Simulation summary

Task: estimate the r²SCAN+U result for Pb2V3O9 in Cc.
Answer: volume 13.7 Å³ per atom
In experiments on Pb2V3O9 (P1), the volume is 13.55 Å³/atom (293 K, diffraction).

Task: estimate the r²SCAN+rVV10 result for GdRhTe in Pnma, no. 62.
Answer: formation energy -1.12 eV per atom

Task: estimate the r²SCAN+rVV10 result for CaGeSe2 in Pnma, no. 62.
Answer: volume 26.6 Å³ per atom

Q: What does r²SCAN+rVV10 give for Cu2HgSnSe3S in Cm, no. 8?
A: The elongation of the equilibrium shape is 1, the flatness of the equilibrium shape is 1.17, the mean surface energy of the equilibrium shape is 0.509 J/m², the formation energy of a 5 nm particle is -0.240 eV per atom and the sphericity of the equilibrium shape is 0.94.

Task: estimate the r2SCAN result for V5Ir in Cmmm.
Answer: density 9.34 g/cm³, energy above competing phases 41 meV/atom, cohesive energy 5.41 eV/atom and states at Fermi level 0.68 per eV per atom

Q: What does r2SCAN give for CaCu6In6 in Immm, no. 71?
A: The volume is 17.5 Å³ per atom.

Q: What does r2SCAN give for a neutral N vacancy in BaVN2 in Cmce?
A: The change of the net moment by a vacancy is 1 μB.

Task: estimate the r²SCAN+rVV10 result for Cd3BeTe4 in I-42m, no. 121.
Answer: volume 31.1 Å³ per atom

Task: estimate the r2SCAN result for Y6Zn23 in Fm-3m, no. 225.
Answer: density 6.82 g/cm³, energy above competing phases 19 meV/atom, cohesive energy 2.38 eV/atom and states at Fermi level 0.31 per eV per atom

Task: estimate the r2SCAN result for the (100) BaAs2P surface in C2/m, no. 12.
Answer: work function 4.19 eV

Task: estimate the r²SCAN+rVV10 result for the (311) In2Sn5Bi2 surface in C2/m, no. 12.
Answer: surface energy 0.27 J/m²

Task: estimate the r2SCAN result for Bi2In4O9 in Pbam, no. 55.
Answer: shear modulus 35 GPa and Young's modulus 90 GPa

Q: What does HSE06 give for Na2CN2 in C2/m, no. 12?
A: The calculated least direct gap is 4.72 eV.

Q: What does HSE06 give for Zr26SnO54 in R-3m, no. 166?
A: The calculated band gap is 4.93 eV.

Q: What does r²SCAN+rVV10 give for Li2Si in R-3m?
A: The volume is 16.7 Å³ per atom.

Q: What does the study of a defect (r²SCAN, against HSE06's band edges) give for Co incorporated on the Ge sublattice (CoGe) in Ge3N4 in P31c, no. 159?
A: The defect's formation energy in mid-gap, under the growth that favours it is 2.63 eV.

Task: estimate the HSE06 result for Mg7InV8O16 in P-1.
Answer: net magnetic moment 0.00 μB per atom

Task: estimate the PBEsol result for the (11-22) Zr2Ni3Si surface in P63/mmc, no. 194 (spin-paired calculation).
Answer: surface energy 2.19 J/m²

Task: estimate the r²SCAN+rVV10 result for Bi2SbTe2S in P-3m1, no. 164.
Answer: formation energy -0.28 eV per atom

Task: estimate the r2SCAN result for the (001) monoclinic double perovskite Sr2ScNbO6 surface.
Answer: surface energy 1.25 J/m²

Q: What does r2SCAN give for Rb2GeTeO6 in R3, no. 146?
A: The net magnetic moment is 0.00 μB per atom.

Q: What does r2SCAN give for ScTiGe in I4/mmm, no. 139?
A: The formation energy is -0.78 eV per atom.

Q: What does r2SCAN give for the (001) Mn2Ga3 surface in I4/mmm, no. 139?
A: The surface energy is 0.82 J/m².

Task: estimate the r²SCANh result for Ga16BiAs11P4 in I-42m, no. 121.
Answer: calculated band gap 1.44 eV